NbSi2 (P3112, No. 151) was studied in r2SCAN, where its electronic density of states near the Fermi level (within about 0.4 eV) equals 0.303 states/eV per atom. A 2D sheet of yellow TlI (1 layer) was studied in LDA, where its calculated direct band gap equals 2.584 eV. As measured, bulk TlI (Cmcm) has a band gap of 2.87 eV (single crystal, 2 K, polarised reflectance). Ga4InAl3As8 (R3m, No. 160) was studied in PBEsol, where its mean atomic volume equals 23 Å³ per atom. A (111) slab of SnMg3 (Pm-3m, No. 221) (10.3 Å film) was studied in PBEsol, where its work function Φ equals 3.8 eV. Within PBEsol, a neutral vacancy on the Si sublattice (VSi) (site 6 of 7) in GeSi7 (R3m, No. 160) (32-atom cell, Ge-rich) is found to have an energy of formation of 3.2 eV. V2Cl (C222, No. 21) was studied in PBE, where its unit-cell parameter a equals 3.244 angstrom, its length of lattice vector b equals 4.870 angstrom, its cell parameter along the c axis equals 5.740 angstrom, its mass density equals 5.030 g cm⁻³, its ⟨d_NN⟩ equals 2.410 angstrom and its shortest interatomic distance equals 2.375 angstrom. A 2D sheet of YSbI6 (R3, No. 146) (2 layers) was studied in HSE06@PBE, where its conduction band minimum below the vacuum level equals 3.2 eV. A neutral vacancy on the Cd sublattice (VCd) in Zn2CdO3 (Cmc21, No. 36) (24-atom cell) was studied in r2SCAN, where its total spin moment m_s of the cell equals 1.921 μB and its maximum atom-resolved spin moment equals 0.483 μB.